First-principles data

Formula, Space group, System, Method, Remark, Result, experimental value
B6P, R-3m, -, HSE06@PBE, -, calculated band gap 3.25 eV, band gap 3.35 eV
InGa7Te2Se6, "P3m1, no. 156", at 4 GPa, r2SCAN+D3(BJ), -, calculated band gap 0.16 eV, -
VPd3, "P6_3/mmc, no. 194", +1.5% biaxial strain in the (0001) plane, DFT-PBEsol, -, lattice constant a 5.506 Å; lattice constant c 4.366 Å; density 10.73 g/cm³; mean distance to the nearest neighbour 2.683 Å; shortest distance from Pd to its first shell of neighbours 2.683 Å; longest distance from Pd to its first shell of neighbours 2.804 Å, -
Cd5SnS5Se, Cm, -, PET-OMat-S+D3(BJ) (machine-learned potential), -, lowest optical phonon at the zone centre (negative if imaginary) 32.24 cm⁻¹, -
Pd8Sn3Pb, "Pm, no. 6", -2% uniaxial strain along [100], DFT-PBEsol, -, "density of states within about 0.4 eV of the Fermi level 0.372 states/eV per atom; energy relative to the unstrained cell 2.277 meV/atom; uniaxial stress, positive in tension -2.403 GPa", -
CO2-III, "Cmce, no. 64", -1.2% uniaxial strain along [100], HSE06+D3, -, calculated band gap 8.33 eV, -
C16H10O4S10, "P-1, no. 2", at 1 GPa, HSE06+D3(BJ), doubtful: the cell isn't fully relaxed, calculated band gap 1.34 eV, -
NbV2Ge, "Ama2, no. 40", -, MS1, doubtful: it includes the strain energy of another functional's geometry, formation energy -0.33 eV/atom, -
Nb3ZnIn2, "P4/mmm, no. 123", at 12 GPa, DFT-r2SCAN, -, change in volume -6.903 %, -
Ni2BrCl3, P-1, P-1 order with 50% unlike pairs, r2SCAN+rVV10, doubtful: the gap is so narrow that the bands may be inverted, hole mass (harmonic mean over directions) 3.310 m_e, -
Li2LaYS4, "I-4m2, no. 119", on the lattice of Li2YLuS4, DFT-HSE06, -, calculated smallest direct gap 2.880 eV; median energy of the optical transitions 7.061 eV, -
CeSn, "I4_1/amd, no. 141", -, DFT-PBEsol, -, lattice constant a 4.515 Å; lattice constant c 10.34 Å; density 8.158 g/cm³; mean distance to the nearest neighbour 3.192 Å; shortest distance from Sn to another atom 3.192 Å, -
Co2PtPd, "Pmmm, no. 47", -, DFT-PBEsol, -, density of states within about 0.2 eV of the Fermi level 1.161 states/eV per atom; mean Fermi velocity 3.032 10⁵ m/s; spin polarisation near the Fermi level -68.95 %; shear modulus (Hill average) 114.1 GPa; Young's modulus (Hill average) 293.8 GPa; largest spin moment on one atom 1.840 μB, -
ScGe3O6H3, R3m, at 1.5 GPa, GLLB-SC, -, electron effective mass 0.88 m_e, -
Ti2Ta3Nb3, Immm, -, DFT-r2SCAN, -, lattice constant a 3.323 Å; lattice constant b 4.573 Å; lattice constant c 18.77 Å; density 10.68 g/cm³; mean distance to the nearest neighbour 2.810 Å, -
La2Cu2O5, Pbam, +1.6% biaxial strain in the (100) plane, DFT-HSE06, -, volume 12.6 Å³/atom, "unstrained La2Cu2O5 (Pbam): volume 12.52 Å³/atom (296 K, diffraction)"